[GGA-PBEsol] VCrIr3Ni3 [P-6m2]: Debye temperature from elastic wave velocities = 443.8 K
[HSE] Pb2AlTaO6 [Fm-3m]: cell length a = 7.838 Å, ρ_calc = 9.910 g/cm^3, ⟨d_NN⟩ = 2.105 Å, shortest center-to-vertex distance in the Pb coordination polyhedron = 2.771 Å, maximum distance from Pb to its first-shell neighbors = 2.771 Å
[LDA (VWN)] NbRuMo2 [F-43m] (remark: doubtful): average electron speed at the Fermi level = 3.223 10⁵ m/s
[rMGGAC] Ni2AgIn3 [Cmmm]: density of states N(E) averaged over approximately E_F ± 0.2 eV = 0.431 states/eV per atom
[HISS] NiPd2Zn [Fm-3m] (remark: without LO-TO splitting): highest Γ-point phonon frequency = 224 cm^-1
[LDA] Al2PSb [Pmc21], [001] axis strained uniaxially by +2.4%: volume per atom = 24.4 Å³/atom
[HSE12s+SOC] Nb5Hf [C2/m], ε = -1.5% along [100], all other strain components zero: calculated VBM–CBM gap = 0.00 eV
[BEEF-vdW] SrCaSb [I4/mmm]: compression modulus = 31 GPa
[GGA-PBEsol] MgZn3S4 [P-43m]: average ε_∞ = 5.559, long-wavelength index of refraction (isotropic average) = 2.358, refractive index difference n_e − n_o = 0.000
[GGA-PBEsol] CoSn2 [I4/mcm], [100] axis strained uniaxially by +1.2%: volume per atom = 17.9 Å³/atom; vs observed: unstrained CoSn2 (I4/mcm): volume = 18.42 Å³/atom (diffraction)
[r²SCAN] TaMoNb4W6 [I4/mmm]: ρ_calc = 14.58 g/cm^3, ⟨d_NN⟩ = 2.777 Å, cell length a = 4.549 Å, c-axis lattice parameter = 19.28 Å, mean Ta–neighbor distance (8 nearest neighbors) = 2.770 Å, mean Mo–neighbor distance (8 nearest neighbors) = 2.770 Å
[r²SCAN] GaAl2N3 [P-3m1], at p = 8 GPa: volume per atom = 8.4 Å³/atom